Computed values

Crystal & Space group & Case & Theory & Remark & Result & experiment \\
\hline
LiGaSe₂ (lithium gallium selenide) & Pna2₁ & - & RPBE & - & formation energy -0.89 eV per atom & - \\
perovskite terbium manganite & - & - & vdW-DF3-opt2 & - & a 5.852 Å; b 7.340 Å; lattice parameter c 5.235 Å & a = 5.293, b = 5.838, c = 7.402 Å (orthorhombic perovskite, Pbnm setting, on the paper's own axes) \\
beta-gallium(II) sulfide & - & using r2SCAN+D4 cell and atomic positions & r2SCAN meta-GGA & - & high-frequency dielectric constant ε∞ 5.83 & electronic permittivity = 6.54 (beta, hexagonal layered, single crystal, in the basal plane, 300 K, refractive index dispersion from transmission and reflection) \\
FeOCl & Pmmn & - & DFT-LDA & - & a 3.073 Å; b 3.634 Å; lattice parameter c 7.107 Å & a = 3.302, b = 3.78, c = 7.917 Å (diffraction, on the paper's own axes) \\
fluorite zirconia & - & - & r²SCAN0 & without LO-TO splitting & ω_max(Γ) 594 cm-1 & ZrO2 (monoclinic, P21/c): highest zone-centre phonon = 753 cm⁻¹ (powder, Raman spectroscopy) \\
Cs₂HgSn₃Se₈ & P2₁2₁2₁ & - & DFT (PBEsol) & - & atomic volume 32.9 Å³ per atom & volume = 33.20 Å³/atom (293 K, diffraction) \\
tetragonal barium tungstate & - & - & r²SCAN, under hydrostatic pressure & - & K0 63 GPa & bulk modulus = 52 GPa (scheelite, 300 K, powder x-ray diffraction under pressure) \\
1T-TiS2 & P-3m1 & - & DFT-LDA & - & atomic volume 17.3 Å³ per atom & volume = 19.14 Å³/atom (diffraction) \\
NbIr & P4/mmm & - & revPBE & - & formation energy -0.54 eV per atom & - \\
Rb₄Ge(P₂S₆)₂ & C2/c & - & PBE0 & - & computed band gap 4.11 eV & Rb4Ge(P2S6)2 (monoclinic): band gap = 3.0 eV \\
AlB2-type scandium diboride & - & - & vdW-DF-cx & - & a 3.138 Å; lattice parameter c 3.497 Å & a = 3.148 Å (AlB2 type, X-ray powder diffraction) \\
CePt & Cmcm & - & optB86b-vdW & - & a 3.824 Å; b 11.021 Å; lattice parameter c 4.391 Å & a = 3.884, b = 10.845, c = 4.516 Å (diffraction, on the paper's own axes) \\